Benchmark for C6H12N6O10Zn (P-1)

Volume: calculated: r²SCAN+rVV10 9.03 Å³/atom | experiment: 9.57 Å³/atom (220 K, diffraction)